{"compound": "SnBr4 (stannic bromide)", "space_group": "P-43m, cubic", "method": "DD-r2SCANH", "calculated band gap [eV]": 5.38}
{"compound": "CdS (cadmium(II) sulfide)", "space_group": "P3121, trigonal", "observed": "CdS (F-43m): volume = 24.81 Å³/atom (diffraction)", "method": "r2SCAN", "V/N [Å³/atom]": 22.6}